| Compound | Space group | Case | experiment | Method | Cell volume per atom [Å3/atom] |
|---|---|---|---|---|---|
| YCr2Se4 | I41/amd | - | - | r²SCAN | 22.2 |
| BaSrGa$_2$Se$_5$ | C2/c, No. 15 | - | - | r²SCAN | 32.0 |
| Mn$_2$GaN | P6$_3$/mmc, No. 194 | - | - | GGA-PBEsol | 10.6 |
| Sc$_2$RhO$_5$ | R$\bar{3}$m, No. 166 | - | - | r²SCAN | 13.8 |
| Zr$_5$Pt$_3$C | P6$_3$/mcm, No. 193 | - | - | r²SCAN | 17.8 |
| YMoN$_2$ | P4/mmm, No. 123 | - | - | r²SCAN | 12.8 |
| Mo4Ir5Ge | Amm2 | - | - | r²SCAN | 14.8 |
| ZrFe4Al8 | I4/mmm | - | - | r²SCAN | 14.1 |
| AgAu2BiO | I4/mmm | - | - | r²SCAN+rVV10 | 18.5 |
| titanium(IV) selenide | Fd$\bar{3}$m, No. 227 | - | TiSe2 (P-3m1): volume 21.60 Å³/atom (diffraction) | r²SCAN+rVV10 | 22.1 |
| BeGa$_2$Te$_2$ | I$\bar{4}$m2, No. 119 | - | - | r²SCAN+rVV10 | 24.5 |
| VPd5Se | P4/mmm | - | - | r²SCAN | 16.0 |
| CuMnSiO4 | Pnma | - | - | r²SCAN+U | 11.2 |
| Sr$_3$ScInSb$_4$ | Pmn2$_1$, No. 31 | - | - | r²SCAN | 35.0 |
| AgPtAuO$_2$ | C2/m, No. 12 | - | - | r²SCAN | 14.2 |
| Sr$_8$Ti$_5$Re$_3$O$_{24}$ | P4/m, No. 83 | - | - | r²SCAN+U | 12.2 |
| SnN2O6 | P21 | - | - | r²SCAN+rVV10 | 12.6 |
| magnesium tellurite | R$\bar{3}$, No. 148 | - | - | r²SCAN+rVV10 | 14.6 |
| Li5N | C2/m | no spin | - | r²SCAN | 13.7 |
| ZnGaN2 | R-3m | - | - | r²SCAN | 11.7 |
| Sc6MnNi | P21/m | - | - | r²SCAN | 21.3 |
| ScAl$_4$Bi$_4$ | Pm, No. 6 | - | - | r²SCAN+rVV10 | 25.1 |
| Sc$_3$MoN$_5$ | P$\bar{1}$, No. 2 | - | - | r²SCAN | 12.3 |
| TaSb | Pnma, No. 62 | - | - | r²SCAN | 21.2 |